BeCaHP [P3m1] by diffusion Monte Carlo on cohesion (with LDA's fixed nodes) -> cohesive energy by diffusion Monte Carlo 3.60 eV per atom
terbium platinum aluminum silicide (Tb2PtAl6Si4) [R-3m] by PBE (remark: 4f levels left out) -> calculated band gap 0.00 eV
iron titanium nitride (FeTiN2) [I4_1/amd] by r²SCAN -> bulk modulus 254 GPa
B2BaO6Si [C2/c] by r²SCAN -> calculated band gap 5.16 eV
calcium nickel silicide (CaNiSi2) [Cmcm] by PBE -> volume 17.1 Å³ per atom
copper bromide (CuBr) [R3m] by r²SCAN+D4 -> formation energy -0.23 eV per atom; vs measured: CuBr (F-43m): formation enthalpy -104.6 kJ/mol, or -0.5421 eV/atom (298 K)
potassium holmium beryllium fluoride (KHoBeF6) [P2_1/m] by r²SCAN+rVV10 -> formation energy -3.96 eV per atom
Ti2ZnB2 [P-6m2] by r²SCAN -> bulk modulus 152 GPa
Cl2STe7 [P1] by r²SCAN+D4 -> volume 36.1 Å³ per atom
lithium titanium nitride (LiTi2N3) [C2/m] by r²SCAN -> formation energy -1.60 eV per atom
calcium iron oxide (CaFe2O4) [Cmc2_1] by r²SCAN+U -> formation energy -2.12 eV per atom; vs measured: CaFe2O4 (Pnma): formation enthalpy -1480 kJ/mol (298 K, thermochemical tables)
A15 SnZr3 by PBEsol -> calculated band gap 0.00 eV; vs measured: band gap 0 eV (A15, a metal, no gap)